Computed values

PBE gives NbP (niobium phosphide) in I4₁md (+3% biaxial strain in the (110) plane) (remark: without LO-TO splitting) a highest optical phonon frequency at Γ of 360 cm^-1. Measurements on unstrained NbP (I41md) find a highest zone-centre phonon of 391 cm⁻¹ (single crystal, Raman at room temperature).
SevenNet-0 (machine-learned potential) gives B₄FeNi₃ in Cm (remark: without LO-TO splitting) a highest optical phonon frequency at Γ of 627 cm^-1.
PBEsol gives B2 InRh (remark: without LO-TO splitting) a highest optical phonon frequency at Γ of 179 cm^-1.
PBE predicts that GeO₂ (germanium dioxide) in I4₁/amd (remark: without LO-TO splitting) has a highest optical phonon frequency at Γ of 769 cm^-1. In experiments on GeO2 (rutile-type, P42/mnm), the highest zone-centre phonon is 873 cm⁻¹ (300 K, micro-Raman spectroscopy).
PET-MAD-S 1.6 (machine-learned potential) gives SrGa2 in P6/mmm (-1.5% uniaxial strain along [1-100]) (remark: without LO-TO splitting) a highest optical phonon frequency at Γ of 234 cm^-1.
PBEsol gives LiBiO₃ (lithium bismuthate) in R-3 (remark: without LO-TO splitting) a highest optical phonon frequency at Γ of 542 cm^-1.
PET-OMat-S (machine-learned potential) gives Ni3AgCu2Ge2 in Pmm2 (remark: without LO-TO splitting) a highest optical phonon frequency at Γ of 255 cm^-1.
LDA predicts that SiCO4 in Cmmm (remark: without LO-TO splitting) has a highest optical phonon frequency at Γ of 1002 cm^-1.
LDA predicts that 2H-silicon carbide in P6₃mc (remark: without LO-TO splitting) has a highest optical phonon frequency at Γ of 851 cm^-1. In the lab, SiC (3-layer polytype, F-43m) shows a highest zone-centre phonon of 795 cm⁻¹ (Raman).
PBEsol predicts that Sr2HfTiO6 in Amm2 (remark: without LO-TO splitting) has a highest optical phonon frequency at Γ of 782 cm^-1.
PET-OMat-S+D3(BJ) (machine-learned potential) predicts that HfO₄Sn in Cmmm (on the lattice of SnGeO4) (remark: without LO-TO splitting) has a highest optical phonon frequency at Γ of 925 cm^-1.
revPBE gives rutile (titanium dioxide) (+1% biaxial strain in the (001) plane) (remark: without LO-TO splitting) a highest optical phonon frequency at Γ of 739 cm^-1. In the lab, unstrained TiO2 (rutile, P42/mnm) shows a highest zone-centre phonon of 826 cm⁻¹ (B2g, highest Raman-active mode).
PBE+D3(BJ) predicts that IrRu₃ in Pm-3m (remark: without LO-TO splitting) has a highest optical phonon frequency at Γ of 165 cm^-1.
PET-OMat-S (machine-learned potential) gives O₅VW in Pmma (remark: without LO-TO splitting) a highest optical phonon frequency at Γ of 806 cm^-1.
BKS (force field) predicts that α-quartz silica in P3₁21 (+1% biaxial strain in the (0001) plane) (remark: without LO-TO splitting) has a highest optical phonon frequency at Γ of 1228 cm^-1. In experiments on unstrained SiO2 (P3221), the highest zone-centre phonon is 1157 cm⁻¹ (1.5 K, infrared reflectivity fit).
MACE-MPA-0 (machine-learned potential) gives Al5P3As2 in R3m (+2% uniaxial strain along [0001]) (remark: without LO-TO splitting) a highest optical phonon frequency at Γ of 425 cm^-1.
PBEsol gives zinc blende gallium antimonide (remark: without LO-TO splitting) a highest optical phonon frequency at Γ of 220 cm^-1. As measured, it has a highest zone-centre phonon of 226 cm⁻¹ (by Raman scattering, on a bulk sample).
PBE predicts that Pt₂Rh in P-3m1 (remark: without LO-TO splitting) has a highest optical phonon frequency at Γ of 198 cm^-1.
PET-OMat-S (machine-learned potential) gives HfNbCN in P3m1 (remark: without LO-TO splitting) a highest optical phonon frequency at Γ of 695 cm^-1.
LDA gives Ga2PBr in R3m (remark: without LO-TO splitting) a highest optical phonon frequency at Γ of 397 cm^-1.
MEAM (force field) predicts that L10 NiFe in P4/mmm (remark: without LO-TO splitting) has a highest optical phonon frequency at Γ of 263 cm^-1.
SevenNet-0 (machine-learned potential) gives O₆Pb₂SnZr in P4/mmm (remark: without LO-TO splitting) a highest optical phonon frequency at Γ of 763 cm^-1.
r2SCAN gives F₆O₄PbZr₃ in Fm-3m (at 16 GPa) (remark: without LO-TO splitting) a highest optical phonon frequency at Γ of 715 cm^-1.
PBE predicts that Co₂Fe₃Ni in P4/mmm (remark: without LO-TO splitting) has a highest optical phonon frequency at Γ of 257 cm^-1.
MACE-MPA-0 (machine-learned potential) gives ordered InTa₀.₅Nb₀.₅O₄ in I-4m2 (remark: without LO-TO splitting) a highest optical phonon frequency at Γ of 838 cm^-1.
PET-OMat-S (machine-learned potential) gives Si₆Sn₅ in C2/c (remark: without LO-TO splitting) a highest optical phonon frequency at Γ of 351 cm^-1.
PET-MAD-S 1.6 (machine-learned potential) predicts that Hg2SSe in Cm (remark: without LO-TO splitting) has a highest optical phonon frequency at Γ of 255 cm^-1.
PET-MAD-S 1.6 (machine-learned potential) predicts that AlCs₂I₆Li in P4/mmm (remark: without LO-TO splitting) has a highest optical phonon frequency at Γ of 334 cm^-1.
Stillinger-Weber (force field) gives CdZnSSe in P3m1 (-2.25% biaxial strain in the (0001) plane) (remark: without LO-TO splitting) a highest optical phonon frequency at Γ of 439 cm^-1.
PBE predicts that CuScO₂ (copper scandium oxide) in P6₃/mmc (on the lattice of CuGaO2) (remark: without LO-TO splitting) has a highest optical phonon frequency at Γ of 790 cm^-1.
PBEsol predicts that Zn2SSe in Pmn21 (remark: without LO-TO splitting) has a highest optical phonon frequency at Γ of 320 cm^-1.
PBEsol gives GeC (germanium carbide) in P3m1 (-3% biaxial strain in the (0001) plane) (remark: without LO-TO splitting) a highest optical phonon frequency at Γ of 802 cm^-1.